Computed values

LuAu2AgGa2 (space group P-3m1) | r2SCAN | formation energy -0.49 eV atom⁻¹
Cl6 K1 Mo1 (space group #148) | PET-OMat-S (machine-learned potential) | compression modulus 6 GPa
Fe1 Ga1 Mn4 (space group #12) | r2SCAN (remark: doubtful) | net magnetization 0.09 μ_B/atom
ordered Sn0.2Si0.8 (space group #119), on the lattice of GeSi4 | PET-OMat-S (machine-learned potential) (remark: without LO-TO splitting) | ω_max(Γ) 519 cm⁻¹
Ag2 Ca1 Zr2 (space group #139) | LDA | mean density of states in a window of roughly ±0.2 eV centred on EF 1.011 states/eV per atom
ordered Sc0.5In0.5WN3 (space group #6) | SevenNet-0 (machine-learned potential) | lowest q = 0 optical phonon frequency ν_opt (minus sign if imaginary) 45.08 cm⁻¹
Nb2VAu2 (space group I4/mmm) | PBEsol | volume 16.4 A^3/atom
β-CdAg2I4 (space group #121) | DD-r²SCANH | computed energy gap 3.64 eV
Co1 Ni3 Pt2 (space group #156) | EAM (force field) | lowest q = 0 optical phonon frequency ν_opt (minus sign if imaginary) 51.10 cm⁻¹
Cd6 S1 Se3 Te2 (space group #157) | r2SCAN | computed energy gap 1.07 eV
TaNiIr2 (space group I-4m2) | HSE12s (remark: without LO-TO splitting) | ω_max(Γ) 205 cm⁻¹
Ba2 O7 Ta2 (space group #74), +1.2% shear strain between [001] and [010] | GW (G₀W₀@HSE06) | computed energy gap 4.93 eV
Au2 Mn1 (space group #12) | HISS | net magnetization 1.49 μ_B/atom [experiment: Au2 Mn1 (I4/mmm): saturation moment per atom = 1.16 μB (in a saturating field, field-induced ferromagnetic state, above 20 kOe)]
Al1 In5 P4 Sb2 (space group #156) | HSE06 (remark: doubtful: it includes the strain energy of another functional's geometry) | formation energy -0.27 eV atom⁻¹
Ag1 As1 Sr1 (space group #194) | r2SCAN | Hill-averaged shear modulus GH 35.08 GPa | Hill-averaged Young's modulus 86.90 GPa | elastic tensor component C11 130.8 GPa | elastic tensor component C12 47.25 GPa | elastic tensor component C13 25.00 GPa | elastic tensor component C33 71.89 GPa
C3 Ge2 Si5 (space group #119), -1.6% biaxial strain in the (001) plane | PET-OMAD-S (machine-learned potential) | lowest q = 0 optical phonon frequency ν_opt (minus sign if imaginary) 89.06 cm⁻¹
As1 B4 P2 Sb1 (space group #38) | GFN1-xTB (tight binding) | hole effective mass mh* harmonically averaged over directions 0.199 m_e | Hill-averaged shear modulus GH 113.6 GPa | Hill-averaged Young's modulus 270.7 GPa | Hill-averaged Poisson ratio 0.191 | empirically predicted hardness HV 17.16 GPa
Ge2 Ta2 W1 Zr1 (space group #107) | PBEsol | volume 17.2 A^3/atom
Pd1 Pt2 V1 (space group #123) | optB86b-vdW+SOC | net magnetization 0.31 μ_B/atom
γ-MoC, +2% biaxial strain in the (0001) plane | PBEsol | mean density of states in a window of roughly ±0.2 eV centred on EF 0.223 states/eV per atom | average vF 5.619 10⁵ m/s | strain energy 19.29 meV per atom | mean in-plane normal stress in the tension-positive convention 14.76 GPa
NbMnRu2 (space group P4/mmm) | HSE06 | computed energy gap 0.00 eV
Cd1 La1 Mg4 (space group #123) | r2SCAN | formation energy -0.09 eV atom⁻¹
In4GaAs3Sb2 (space group R3m), +1% biaxial strain in the (11-20) plane | r2SCAN | computed energy gap 0.00 eV
Ca3 Ge1 S4 (space group #25) | PBEsol | polycrystalline transverse sound velocity 3.497 km/s | Debye temperature from elastic constants 413.1 K
Ir2 Y1 Zn1 (space group #160), on the lattice of YCo2Zn | r2SCAN (remark: without LO-TO splitting) | ω_max(Γ) 256 cm⁻¹
B1 AlN | HSE06 | volume 8.2 A^3/atom [experiment: AlN (P63mc): volume = 10.43 Å³/atom (diffraction)]
Ga3Al2BN6 (space group P3m1) | PBEsol | hole effective mass mh* harmonically averaged over directions 0.623 m_e | Hill-averaged shear modulus GH 69.82 GPa | Hill-averaged Young's modulus 188.3 GPa | elastic tensor component C11 285.8 GPa | elastic tensor component C12 218.9 GPa
ordered K2S0.5Te0.5 (space group #166) | PBEsol | long-wavelength index of refraction (isotropic average) 1.844
ordered ZrVSn0.75Ge0.25 (space group #107) | optPBE-vdW | volume 19.2 A^3/atom
B27 TiSi | LDA | volume 14.2 A^3/atom
Br1 I2 Lu1 (space group #11), -0.75% biaxial strain in the (010) plane | HSE06+D3(BJ) (remark: without LO-TO splitting) | ω_max(Γ) 167 cm⁻¹
ordered Mg0.5Cd2.5Pt2Au (space group #139) | PBEsol | polycrystalline longitudinal sound velocity 3.679 km/s | polycrystalline transverse sound velocity 1.648 km/s | Debye temperature from elastic constants 215.6 K